[PBE] NaLaZr2O6 [P4/mmm, no. 123]: enthalpy of formation = -3.14 eV atom⁻¹
[PBE] MnP-type nickel monogermanide: volume = 13.7 Å3/atom [experiment: volume 13.40 Å³/atom (diffraction)]
[PBEsol] WCo2Ni2Si7 [R3m, no. 160], biaxially strained by -0.5% in the (0001) plane: volume = 13.0 Å3/atom
[LDA] nitrate of soda [R32, no. 155]: one-third of the trace of the high-frequency dielectric tensor = 2.389, directionally averaged long-wavelength refractive index = 1.546, linear birefringence (e-ray index minus o-ray index) = -0.233 [experiment: NaNO3 (R-3c): size of the birefringence 0.2485 (single crystal, at 589 nm); NaNO3 (nitratine, R-3c): refractive index 1.5 (at 589 nm, mean refractive index)]
[PBE] ZnMn2Te4 [Fd-3m]: magnetic moment = 1.12 μB per atom
[r²SCAN] Sc2TlPAs2 [P-6m2, no. 187]: calculated electronic band gap = 0.00 eV
[LDA] LiBSe2 [P3m1, no. 156]: unit cell dimension a = 3.505 Å, length of lattice vector c = 6.462 Å, density = 4.243 g/cm³, average nearest-neighbour interatomic distance = 2.079 Å, minimum distance from Se to its nearest neighbors = 1.892 Å, longest Se bond length in the first coordination shell = 2.213 Å
[PBE] NbTi2Si6 [C222, no. 21]: volume = 14.4 Å3/atom